Simulation summary

The (100) surface of cubic Cd1 Se4 Zn3 (#215) was studied in the study of adsorption in HSE06+D4 (starting from r2SCAN's structures), where its E_ads of CO (HSE06+D4) equals -0.25 eV.
Within HSE06, tetragonal Be2 Se1 Te1 (#115) is found to have a computed minimum direct band gap of 2.60 eV and a computed Eg (with SOC) of 2.33 eV.
Within the study of doping limits (r2SCAN, against HSE06's band edges), hexagonal Ca1 Ga2 P2 (#194) is found to have an n-type doping limit below the conduction band minimum of 0.23 eV and a p-type doping limit relative to the valence band maximum of -1.19 eV.
Within r2SCAN, the (211) surface of tetragonal Be8 Cd7 P32 Pb1 Sn16 (#81) is found to have a surface energy of 0.8 J/m^2.
rhombohedral Co3 Ga2 Mn3 (#160) was studied in r2SCAN, where its mass density equals 8.22 g cm⁻³, its E_compound − E_competing phases equals -4 meV atom⁻¹, its cohesive energy Ec equals 3.95 eV per atom and its total DOS at the Fermi energy equals 0.29 per eV per atom.
perovskite CeScO3 was studied in r2SCAN, where its atomic volume equals 13 A^3/atom.
monoclinic Ba1 Cu10 P4 (#12) was studied in PBEsol, where its mass density equals 7.19 g cm⁻³, its E_compound − E_competing phases equals 13 meV atom⁻¹ and its total DOS at the Fermi energy equals 0.25 per eV per atom.
Within HSE06, tetragonal Ca3 Ga2 O12 Sn3 (#142) is found to have a computed band-gap energy of 3.9 eV.
Within r2SCAN, the (10-12) surface of CaAl2Si2-type BaMg2As2 (#164) is found to have a surface energy of 0.7 J/m^2.
In the lab, Ag2 O3 (Fdd2) shows a density of 7.084 g/cm³. Within r2SCAN, orthorhombic Ag2 O3 (#43) is found to have a mass density of 7.00 g cm⁻³, an E_compound − E_competing phases of 86 meV atom⁻¹ and a cohesive energy Ec of 2.90 eV per atom.
The (211) surface of cubic Mn2 O7 Y2 (#227) was studied in r2SCAN+U+rVV10, where its surface energy equals 2.1 J/m^2.
Within r2SCAN+rVV10, Ca4Cd3Pb (Im-3m) is found to have a bulk modulus B of 39 GPa.
Measurements on CuGaSe2 (I-42d) find a band gap of 1.68 eV (chalcopyrite). chalcopyrite CuGaSe2 (#122) was studied in HSE06, where its computed band-gap energy equals 1.3 eV.
Within PBEsol, tetragonal La1 Mn1 Si1 (#129) is found to have an atomic volume of 20 A^3/atom.
Within r2SCAN, a dilute Bi impurity in rhombohedral Hf1 N2 Sc1 (#166) is found to have a solution energy of Bi relative to its pure element of 5.34 eV, a solution energy of Bi referenced to its chemical potential at saturation of 5.34 eV and a change in crystal volume on incorporating a single bismuth impurity of 9.6 Å3.
As measured, Ge1 O4 Zr1 (I41/a) has a volume of 10.41 Å³/atom (diffraction). tetragonal Ge1 O4 Zr1 (#113) was studied in r2SCAN, where its atomic volume equals 11 A^3/atom.
Within r2SCAN+U, tetragonal Mn5 O13 Sr5 (#83) is found to have a mass density of 5.40 g cm⁻³ and an E_compound − E_competing phases of 4 meV atom⁻¹.
Within r2SCAN+rVV10, the (310) surface of cubic C1 Lu3 Sn1 (#221) is found to have a workfunction of 3.3 eV.
monoclinic Ca3 P14 Si8 (#14) was studied in r2SCAN, where its mass density equals 2.51 g cm⁻³, its E_compound − E_competing phases equals -10 meV atom⁻¹ and its cohesive energy Ec equals 4.13 eV per atom.
Within HSEsol, CdSiSb2 (I-42d) is found to have an atomic volume of 29 A^3/atom.
As measured, Pt3 Sn1 (Pm-3m) has a formation enthalpy of -200.8 kJ/mol (298 K, direct calorimetry). Within r2SCAN, orthorhombic Pt3 Sn1 (#59) (no spin) is found to have an enthalpy of formation of -0.3 eV per atom.
AgIn2AsTe2 (I-4m2) was studied in a search for surface states (r2SCAN+rVV10) (remark: a narrow gap among heavy atoms, without spin-orbit coupling), where its computed energy depth to which empty surface states extend into the bandgap equals 0.00 eV, its computed band gap narrowing due to occupied surface states equals 0.00 eV and its computed energy range of the band gap covered by surface states equals 0.00 eV.
orthorhombic Al3 Gd2 Si4 (#64) was studied in r2SCAN, where its enthalpy of formation equals -0.4 eV per atom.
The (010) surface of orthorhombic Ag1 B1 Hg2 S4 (#31) was studied in the study of adsorption in HSE06+D4 (starting from r2SCAN's structures), where its E_ads of CO (HSE06+D4) equals -0.23 eV.
hexagonal B1 Fe2 O12 P3 (#176) was studied in r2SCAN+U, where its largest site-resolved magnetic moment equals 4.02 μ_B, its spontaneous magnetization equals 0.00 T and its lowest energy among non-FM spin configurations, referenced to FM equals -10 meV per magnetic atom.
The (110) surface of orthorhombic B1 O6 Sc3 (#36) was studied in r2SCAN+rVV10, where its surface energy equals 1.6 J/m^2.
The (310) surface of AgCdGaTe3 (C2221) was studied in the study of adsorption in HSE06 (starting from r2SCAN+rVV10's structures), where its O adsorption energy (HSE06) equals 1.71 eV, its S adsorption energy (HSE06) equals 0.61 eV and its HSE06 adsorption energy of O relative to that of S equals 1.10 eV.
The (102) surface of orthorhombic Ge2 Ta1 Th1 (#62) was studied in r2SCAN+rVV10, where its surface energy equals 1.6 J/m^2.
Within G0W0 with spin-orbit coupling, monoclinic O5 Pb3 Ti1 (#4) is found to have a computed band-gap energy of 3.9 eV.
monoclinic Ba1 Cl5 Y1 (#15) was studied in r2SCAN, where its bulk modulus B equals 42 GPa.
The (101) surface of orthorhombic Co1 Ge1 Zr1 (#62) was studied in r2SCAN, where its workfunction equals 3.5 eV.
Within r2SCAN, orthorhombic Bi1 O4 Ta1 (#52) is found to have a rigidity modulus of 49 GPa and a Young's modulus of 126 GPa.